Formula & Symmetry & Case & Functional & Remark & Result & expt. \\
\hline
CuAu5Sn4 & I4 & (110) surface, 17.8 Å film & r²SCAN+SOC & - & density of states within about 0.2 eV of the Fermi energy 0.393 states/eV per atom & - \\
fcc Ir & - & (311) slab, 3.5 Å thin film & DFT-LDA & - & density of states within about 0.2 eV of the Fermi energy 1.643 states/eV per atom & - \\
intermetallic Co$_3$Pt$_5$ & No. 123 & (110) slab, 9.5 Å thin film & BEEF-vdW & - & density of states within about 0.2 eV of the Fermi energy 1.124 states/eV per atom; spin polarization near the Fermi level -58.10 %; largest local magnetic moment (spin contribution) 2.038 Bohr magnetons & - \\
NiS$_2$ (nickel sulfide) & - & (100)-cut slab, thickness t ≈ 9 Å & SOGGA & - & density of states within about 0.2 eV of the Fermi energy 0.723 states/eV per atom & - \\
MgAl$_2$B$_6$ (magnesium aluminum boride) & No. 191 & (10$\bar{1}$0) slab, 9.1 Å thin film & MS-B86bl & - & density of states within about 0.2 eV of the Fermi energy 0.197 states/eV per atom & - \\
Pt2AuZn3 & P4/mmm & (110) surface, 6.0 Å film & DFT (PBEsol) & - & density of states within about 0.2 eV of the Fermi energy 0.371 states/eV per atom & - \\
intermetallic V$_3$CrMn & No. 63 & - & hybrid DFT (HSE06) & - & density of states within about 0.2 eV of the Fermi energy 0.484 states/eV per atom & - \\
intermetallic Pt$_4$Pd$_5$Zn$_4$ & - & (110)-cut slab, ~14 Å thick, indexed on the ordered crystal's axes, outermost Pt replaced by Ni & DFT (PBEsol) & - & density of states within about 0.2 eV of the Fermi energy 0.824 states/eV per atom; spin polarization near the Fermi level -28.00 % & - \\
ordered ScAs$_{0.5}$Sb$_{0.5}$ & No. 123 & (110) slab, 16.9 Å thin film & optB86b-vdW & - & density of states within about 0.2 eV of the Fermi energy 0.116 states/eV per atom & - \\
intermetallic CaMg$_5$Sn$_6$ & - & (010)-cut slab, ~14 Å thick ({110} of the parent tetragonal lattice), outermost Mg replaced by Li & HSE03 & doubtful & density of states within about 0.2 eV of the Fermi energy 0.289 states/eV per atom & - \\
IrCu3 & R-3m & (11-20) surface, 7.8 Å film & DFT (PBEsol) & doubtful & density of states within about 0.2 eV of the Fermi energy 0.615 states/eV per atom & - \\
intermetallic PtPdNi$_2$ & No. 166 & (11$\bar{2}$0) slab, 6.6 Å thin film & DFT (PBEsol) & - & density of states within about 0.2 eV of the Fermi energy 1.826 states/eV per atom; spin polarization near the Fermi level -50.00 %; largest local magnetic moment (spin contribution) 0.844 Bohr magnetons & - \\
intermetallic CuIn & - & (10$\bar{1}$0)-cut slab, thickness ≈ 11 Å, Au substituted for the outermost In & MS0 & - & density of states within about 0.2 eV of the Fermi energy 0.398 states/eV per atom & - \\
RhCoAl2 & Fm-3m & (110) surface, 12.3 Å film & DFT (r2SCAN) & - & density of states within about 0.2 eV of the Fermi energy 0.405 states/eV per atom & - \\
intermetallic Pd$_4$Ag$_3$ & - & (101)-cut slab, roughly 8 Å in thickness, a {771} face of the cubic parent, outermost silver substituted with gold & optPBE-vdW & - & density of states within about 0.2 eV of the Fermi energy 0.951 states/eV per atom & - \\
L21 AlCo$_2$Nb & - & - & SOGGA & - & density of states within about 0.2 eV of the Fermi energy 0.353 states/eV per atom; mean Fermi velocity ⟨v$_F$⟩ 3.067 10⁵ m/s; spin polarization near the Fermi level 50.84 %; largest local magnetic moment (spin contribution) 1.003 Bohr magnetons & ordered moment = 0.67 μB (for Co) \\
intermetallic WIr & - & (110)-cut slab, roughly 8 Å in thickness, a {100} face of the cubic parent, outermost iridium substituted with nickel & DFT (PBEsol) & - & density of states within about 0.2 eV of the Fermi energy 0.732 states/eV per atom & - \\
Ta$_2$CSb$_2$ & No. 166 & - & rVV10 & - & density of states within about 0.2 eV of the Fermi energy 0.461 states/eV per atom; C11 192.1 GPa; C12 54.79 GPa; C13 23.01 GPa; C33 66.40 GPa; C44 -1.05 GPa & - \\
ScAu2Al & Fm-3m & (110) surface, 6.9 Å film & r²SCAN+D3(BJ) & doubtful & density of states within about 0.2 eV of the Fermi energy 0.486 states/eV per atom & - \\
intermetallic Pd$_2$AuBi & No. 225 & (110) slab, 4.6 Å thin film & HISS & doubtful & density of states within about 0.2 eV of the Fermi energy 0.445 states/eV per atom & - \\
ThRuSi$_3$ (thorium ruthenium silicide) & No. 107 & (100) slab, 8.4 Å thin film & r²SCAN+SOC & - & density of states within about 0.2 eV of the Fermi energy 0.495 states/eV per atom & - \\
intermetallic TiPt$_5$ & No. 65 & (100) slab, 3.9 Å thin film & r²SCAN+SOC & - & density of states within about 0.2 eV of the Fermi energy 0.692 states/eV per atom & - \\
SrPtAuSn2 & P4/nmm & (100) surface, 4.7 Å film & DFT (r2SCAN) & - & density of states within about 0.2 eV of the Fermi energy 0.474 states/eV per atom & - \\
Ga$_3$InN$_2$Sb$_2$ & No. 160 & - & r²SCAN+D4 & - & density of states within about 0.2 eV of the Fermi energy 0.192 states/eV per atom & - \\
TiAg & - & (101) film, about 14 Å thick, with Cd for the outermost Ag & HSEsol & - & density of states within about 0.2 eV of the Fermi energy 0.372 states/eV per atom & - \\
intermetallic Cu$_7$Al$_3$ & No. 12 & (110) slab, 7.1 Å thin film & DFT (r2SCAN) & - & density of states within about 0.2 eV of the Fermi energy 0.266 states/eV per atom & - \\
intermetallic HfTa$_5$Mo$_4$ & No. 123 & (110) slab, 9.1 Å thin film & DFT (r2SCAN) & - & density of states within about 0.2 eV of the Fermi energy 0.769 states/eV per atom & - \\
DyRuAsO & P4/nmm & (100) surface, 4.0 Å film & DFT (PBEsol) & - & density of states within about 0.2 eV of the Fermi energy 1.915 states/eV per atom; spin polarization near the Fermi level -81.15 % & - \\
Rh$_3$Zn$_2$Sb (rhodium zinc antimonide) & No. 164 & - & WC & - & density of states within about 0.2 eV of the Fermi energy 0.553 states/eV per atom & - \\
ZrPdSb & Pnma & (001) surface, 15.8 Å film & r²SCAN+SOC & - & density of states within about 0.2 eV of the Fermi energy 0.532 states/eV per atom & - \\
intermetallic Li$_2$PtAl & No. 216 & (110) slab, 6.4 Å thin film & r²SCAN+SOC & - & density of states within about 0.2 eV of the Fermi energy 0.375 states/eV per atom & - \\
intermetallic CoNi$_2$ & No. 71 & (001) slab, 3.7 Å thin film & DFT (r2SCAN) & - & density of states within about 0.2 eV of the Fermi energy 1.019 states/eV per atom; spin polarization near the Fermi level -73.82 %; largest local magnetic moment (spin contribution) 1.966 Bohr magnetons & - \\